formula, symmetry, case, functional, result, observed
hexagonal La2O3, "P-3m1, #164", -, r2SCAN, density ρ 6.58 g/cm^3; decomposition energy (negative if stable) -446 meV per atom; cohesive energy Ec 6.96 eV per atom, "density = 6.51 g/cm³ (hexagonal, X-ray), cohesive energy = 6.98 eV per atom (atomization enthalpy at 298 K, from measured heats, thermochemical cycle)"
Ga2TiO5, "C2/c, #15", -, r2SCAN, formation energy from the elements -2.49 eV per atom, -
Hf2TeO6, P21/c, -, r2SCAN+rVV10, V/N 12.2 A^3/atom, -
HfCoNi4, F-43m, -, r2SCAN, density ρ 10.70 g/cm^3; decomposition energy (negative if stable) 51 meV per atom; cohesive energy Ec 5.24 eV per atom; DOS at the Fermi level 0.60 per eV per atom, -
CaIrO4, "C2/c, #15", -, HSE06, calculated Eg (direct) 1.38 eV, -
GeV2O7, "P2_1/c, #14", -, r2SCAN+rVV10, calculated Eg (direct) 2.01 eV, -
TiMoSi2, "Cm, #8", -, r2SCAN, formation energy from the elements -0.58 eV per atom, -
CuFeHf2O6, "R3, #146", -, r2SCAN+U, calculated Eg (direct) 0.77 eV, -
La6Gd2O11, "P-3m1, #164", -, r2SCAN, incompressibility 103 GPa, -
CoGaGe2, "R-3m, #166", -, r2SCAN, formation energy from the elements -0.01 eV per atom, -
InMo3F12, "P2_1/c, #14", (011) slab, r2SCAN, VBM depth below vacuum 4.97 eV, -
Co2VO5, "C2/c, #15", -, r2SCAN+U, G 53 GPa; Young's modulus (Y) 138 GPa, -
FeGeTe3, "Pm, #6", -, r2SCAN+rVV10, net spin moment 0.00 μ_B/atom, -
Cu2ZrGeO6, "C2/m, #12", -, r2SCAN, density ρ 5.15 g/cm^3; decomposition energy (negative if stable) 55 meV per atom; cohesive energy Ec 5.37 eV per atom, -
Sr2Ca2Ru5Os3As8, "P2, #3", -, r2SCAN, incompressibility 77 GPa, -
TiCu3P2, "C2/m, #12", -, r2SCAN+rVV10, density ρ 6.24 g/cm^3; decomposition energy (negative if stable) 36 meV per atom; cohesive energy Ec 4.54 eV per atom; DOS at the Fermi level 0.27 per eV per atom, -
CoNiSi, "Pnma, #62", -, r2SCAN, density ρ 7.58 g/cm^3; decomposition energy (negative if stable) 6 meV per atom; cohesive energy Ec 5.10 eV per atom; DOS at the Fermi level 0.53 per eV per atom, -
La2(Te2O4)(SO4)2, "P2_1/c, #14", -, r2SCAN+rVV10, V/N 14.5 A^3/atom, -
LiFe6Ge4, "R-3m, #166", (10-11) slab, r2SCAN, surface energy per unit area 1.32 J/m2, -
Mg2BeB2C3, Amm2, (100) surface, r2SCAN+rVV10, work function φ 3.40 eV, -
TaRuAs, "Pnma, #62", (210) slab, r2SCAN, surface energy per unit area 1.64 J/m2, -
Tc2OBr2Cl4, "C2/m, #12", (100) slab, r2SCAN+rVV10, surface energy per unit area 0.13 J/m2, -
Ag3RhHfO5, "C2/m, #12", -, r2SCAN, formation energy from the elements -1.41 eV per atom, -
MnCr2VTe6, "R-3, #148", (2-1-16) slab, r2SCAN, surface energy per unit area 0.43 J/m2, -
Ba3ZnTiN4, "Pnna, #52", no spin, r2SCAN, V/N 18.4 A^3/atom, -
Ag2CoGe2Te5, Pc, -, r2SCAN+rVV10, density ρ 7.16 g/cm^3; decomposition energy (negative if stable) 51 meV per atom; cohesive energy Ec 3.26 eV per atom; DOS at the Fermi level 0.08 per eV per atom, -
Mg2ZrO3, "P31m, #157", -, r2SCAN, V/N 10.6 A^3/atom, -
Fe9Sn, "C2/m, #12", -, r2SCAN, density ρ 8.24 g/cm^3; decomposition energy (negative if stable) 26 meV per atom; cohesive energy Ec 4.50 eV per atom; DOS at the Fermi level 0.61 per eV per atom, -
stannite Cu2ZnSiS4, -, -, HSE06, V/N 18.3 A^3/atom, "Cu2ZnSiS4 (Pmn21): volume = 18.26 Å³/atom (296 K, diffraction)"
K5Sr3Nb4Mo4O24, "C2, #5", -, r2SCAN, G 113 GPa; Young's modulus (Y) 283 GPa, -
Sc2Te3, "Fddd, #70", -, r2SCAN, formation energy from the elements -1.44 eV per atom, -
MgSO3·5H2O, "P1, #1", -, r2SCAN, incompressibility 33 GPa, -